[optB88-vdW] PtIrW2 [Pmm2, no. 25]: volume = 15.4 Å³ per atom
[PET-OMat-S (machine-learned potential)] CoPtPd [P3m1] (remark: without LO-TO splitting): highest zone-center phonon = 242 cm⁻¹
[PBE] C3Si2 [R3m] (remark: doubtful): density of states within about 0.2 eV of the Fermi level = 0.198 states/eV per atom
[LDA] Al2GaInP4 [R3m, no. 160], -0.75% axial strain in the [0001] direction: hole mass (harmonic mean over directions) = 0.342 m_e
[PBE] LuNaO2 [R-3m, no. 166]: density = 7.064 g/cm³, mean distance to the nearest neighbour = 2.323 Å, lattice constant a = 3.347 Å, lattice constant c = 16.71 Å, mean distance from the O site to its 6 nearest neighbours = 2.389 Å; vs experiment: a = 3.32, c = 16.52 Å (α-NaFeO2 type)
[PBEsol] titanium orthosilicate [Pmc21, no. 26]: density = 2.071 g/cm³, mean distance to the nearest neighbour = 1.681 Å, lattice constant a = 5.624 Å, lattice constant b = 7.634 Å, lattice constant c = 5.228 Å, mean distance from the Ti site to its 4 nearest neighbours = 1.800 Å
[PBEsol] TiWSe4, two-dimensional (2D) nanosheet: density of states within about 0.2 eV of the Fermi level = 0.526 states/eV per atom
[GFN1-xTB (tight binding)] WMo3S4Se4 [Pm], +2% biaxial strain in the (001) plane (remark: doubtful: it relaxed to a cell whose proportions differ from the given one's by over 8%): hole mass (harmonic mean over directions) = 0.927 m_e, energy relative to the unstrained cell = 8.204 meV/atom, mean in-plane stress, positive in tension = 3.400 GPa
[PET-OMAD-S+D3(BJ) (machine-learned potential)] TiAsCl [P3m1, no. 156], +1% biaxial strain parallel to (0001): volume = 18.7 Å³ per atom
[SevenNet-0 (machine-learned potential)] SnFeLiO4 [I-4m2, no. 119]: shear modulus (Hill average) = 35.74 GPa, Young's modulus (Hill average) = 96.75 GPa, highest zone-centre vibration of the computed cell = 658.1 cm⁻¹, Poisson's ratio (Hill average) = 0.354, longitudinal speed of sound in a polycrystal = 5.622 km/s, transverse speed of sound in a polycrystal = 2.675 km/s
[PET-MAD-S 1.6 (machine-learned potential)] wurtzite InN [P63mc]: shear modulus (Hill average) = 54.56 GPa, Young's modulus (Hill average) = 144.8 GPa, elastic constant C11 = 220.6 GPa, elastic constant C12 = 111.5 GPa, elastic constant C13 = 91.57 GPa, elastic constant C33 = 223.9 GPa; vs experiment: C12 = 104 GPa (298 K); InN (P63mc): C11 = 225 GPa (film, grazing-incidence inelastic x-ray scattering), C13 = 108 GPa (film, grazing-incidence inelastic x-ray scattering), C33 = 265 GPa (film, grazing-incidence inelastic x-ray scattering)
[r2SCAN] Hf2AgInO6 [I-42m, no. 121]: hole mass (harmonic mean over directions) = 2.206 m_e
[PW91] SnAgAu2 [Amm2, no. 38], +4.5% axial strain in the [001] direction: density of states within about 0.2 eV of the Fermi level = 0.282 states/eV per atom
[PBE] Co9Fe [P-6m2, no. 187], at a pressure of 6 GPa: lattice constant a = 2.467 Å, lattice constant c = 20.11 Å, density = 9.188 g/cm³, mean distance to the nearest neighbour = 2.449 Å, shortest distance from Co to its first shell of neighbours = 2.445 Å, longest distance from Co to its first shell of neighbours = 2.520 Å
[PBE] RbCs5Br6 [P2/m, no. 10], -2.4% axial strain in the [100] direction: electron effective mass = 0.33 electron masses
[PBEsol] defect pyrochlore W2CsO6: lattice constant a = 10.35 Å, density = 7.154 g/cm³, mean distance to the nearest neighbour = 2.079 Å; vs experiment: a = 10.321 Å (single crystal, 250 K, synchrotron single-crystal X-ray diffraction)
[PBE] MnCo3 [Cmmm]: density = 8.482 g/cm³, mean distance to the nearest neighbour = 2.443 Å, lattice constant a = 2.777 Å, lattice constant b = 4.052 Å, lattice constant c = 8.064 Å, mean distance from the Co site to its 8 nearest neighbours = 2.451 Å
[GW (G₀W₀@PBE)] B1 rubidium bromide, at a pressure of 2 GPa: calculated band gap = 6.91 eV; vs experiment: RbBr (rocksalt, Fm-3m) at ambient pressure: band gap = 7.4 eV
[PET-OMat-S+D3(BJ) (machine-learned potential)] ZrSSe [C2/m], -0.75% uniaxial strain along [010]: energy relative to the unstrained cell = 0.470 meV/atom, uniaxial stress, positive in tension = -0.851 GPa
[r2SCAN] NbTaC2 [P-6m2, no. 187]: density of states within about 0.2 eV of the Fermi level = 0.408 states/eV per atom, mean Fermi velocity = 6.501 10⁵ m/s
[AM05] cadmium sulfide [P63mc, no. 186]: volume = 24.7 Å³ per atom; vs experiment: CdS (F-43m): volume = 24.81 Å³/atom (diffraction)
[MACE-MPA-0 (machine-learned potential)] Ga2Y [P6/mmm, no. 191], +1.5% axial strain in the [0001] direction: volume = 21.3 Å³ per atom; vs experiment: unstrained Ga2Y (P6/mmm): volume = 21.10 Å³/atom (diffraction)
[GFN1-xTB (tight binding)] GeSi4C4Sn [P3m1, no. 156], +1.6% biaxial strain in (11-20), no Poisson relaxation: density of states within about 0.2 eV of the Fermi level = 0.104 states/eV per atom, energy relative to the unstrained cell = 8.145 meV/atom, mean in-plane stress, positive in tension = 5.829 GPa
[PBE] HfTlAlBi2 [P-4m2]: volume = 33.1 Å³ per atom